According to DFT-PBEsol, the neutral Al vacancy in ordered AlAs0.5Sb0.5 (R-3m) (calculated in a cell of 28 atoms) has an electronic DOS in a window of about ±0.4 eV centered on the Fermi energy of 0.353 states/eV per atom. At the DFT (r2SCAN) level, a neutral Ir-on-Cu antisite in Ti2Ir2NiCuGa2 (P-4m2) (32-atom cell, from the pure elements) shows a defect formation enthalpy ΔH_f of -1.37 eV. At the r2SCAN+D3(BJ) level, Sb on the Se site in NbSn3S7Se (P3m1) (1 out of 4) shows an a-axis lattice constant of 3.609 Å, a unit cell dimension c of 24.18 Å, an average distance from the dopant site to its 3 nearest neighbors of 2.871 Å and a ΔV/V (per-atom volumes) of 0.763 %. At the DFT (r2SCAN) level, Hf2FeCo6 (C2/m) shows an atomic volume of 12.9 Å³/atom. According to DFT (r2SCAN), URh2Ge2 (P4/nmm) (remark: not the ground state) has an electronic DOS in a window of about ±0.2 eV centered on the Fermi energy of 0.838 states/eV per atom, a spin polarisation near the Fermi level of 49.59 % and a largest atomic spin magnetic moment of 2.361 μ_B. At the DFT-PBEsol level, a neutral Pd vacancy (site 2 of 3) in Mg4NbPd5 (P4/mmm) (40-atom cell, from the pure elements) shows a defect formation enthalpy ΔH_f of 2.50 eV. According to optB88-vdW, Cl on the C site (next to 4 Nb and 1 Ta) in ordered Ta0.5Nb0.5C (P-3m1) (1 out of 16) (remark: doubtful: it includes the strain energy of another functional's geometry) has a substitutional energy of 2.46 eV. According to PET-MAD-S 1.6 (machine-learned potential), a 2D sheet of HfTaS2Se2 (C2/m) (1-layer slab) (remark: doubtful: it includes the strain energy of another functional's geometry) has an E_f of -1.32 eV atom⁻¹. According to DFT-PBEsol, Zn on the Mg site in MgZr2In (P4/mmm) (1 out of 8) has an electronic DOS in a window of about ±0.4 eV centered on the Fermi energy of 0.814 states/eV per atom. According to DFT (LDA), In substituting for Ge (site 1 of 3) in SnGe7 (R3) (1 in 28) has an electronic DOS in a window of about ±0.4 eV centered on the Fermi energy of 0.228 states/eV per atom. According to DFT (r2SCAN), MgLa2Zn4In3 (C222) has an a-axis lattice constant of 6.349 Å, a b-axis length of 6.358 Å and a unit cell dimension c of 11.29 Å. According to DFT-PBEsol, Ir5Co (P-62m) (remark: not the ground state) has a computed electronic band gap of 0.00 eV. At the DFT-PBEsol level, a (001) film of CsNaZnS2 (about 8 Å thick (on the ordered crystal's own axes), with Se for the outermost S) shows a computed electronic band gap of 1.94 eV. At the r2SCAN+D3(BJ) level, a 2D sheet of Sr2SeBr2 (R-3m) (1-layer slab) shows an E_f of -2.47 eV atom⁻¹. At the DFT (r2SCAN) level, YTaN2O (Pmc21) shows an atomic volume of 13.0 Å³/atom. At the hybrid DFT (HSE06) level, the (0001) surface of In2Te (P-3m1) (16.6 Å film) shows a vacuum work function of 3.51 eV. At the r2SCAN+rVV10 level, the neutral Mn vacancy in MnRh3Zn4 (P4/mmm) (32-site supercell, all Δμ = 0 relative to the elemental phases) shows a defect formation enthalpy ΔH_f of 0.90 eV. According to r2SCAN-L, a 2D sheet of Ta2WS5Se (Cm) (1-layer slab) (remark: doubtful) has a vacuum work function of 5.73 eV. According to hybrid DFT (HSE06), a (11-20)-oriented surface of Pt3Ag (R-3m) (thickness t = 5.5 Å) has a vacuum work function of 5.23 eV. At the LDA+SOC level, a (100)-oriented film of Mg2LaZn2 (around 9 Å in thickness, indices relative to the ordered structure's axes) shows an electronic DOS in a window of about ±0.2 eV centered on the Fermi energy of 0.838 states/eV per atom. According to hybrid DFT (HSE06), Al on the Si site (site 9 of 9) in ordered Ge0.4375Si0.5625 (Cm) (1 out of 27) has a computed largest gap near E_F of 0.979 eV and a computed occupied-unoccupied gap of 0.000 eV. According to DFT (r2SCAN), Bi substituting for Te (next to 1 Be and 3 Zn) in Be2HgZnTe4 (P3m1) (1 in 16) has a computed largest gap near E_F of 0.910 eV and a computed occupied-unoccupied gap of 0.000 eV. At the optB88-vdW level, a neutral Al-on-Nb antisite defect (site 1 of 2) in Al4Nb3C6 (R-3m) (52-site supercell, all Δμ = 0 relative to the elemental phases) (remark: doubtful: it includes the strain energy of another functional's geometry) shows a defect formation enthalpy ΔH_f of 2.11 eV. In experiments on Cu2ZnGeS2Se2 (alloy, I-4), the band gap is 1.69 eV (film, external quantum efficiency edge). According to hybrid DFT (HSE06), neutral Ar in an interstitial position in Cu2ZnGeS2Se2 (Fmm2) (calculated in a cell of 40 atoms) has a computed largest gap near E_F of 1.337 eV and a computed occupied-unoccupied gap of 1.337 eV.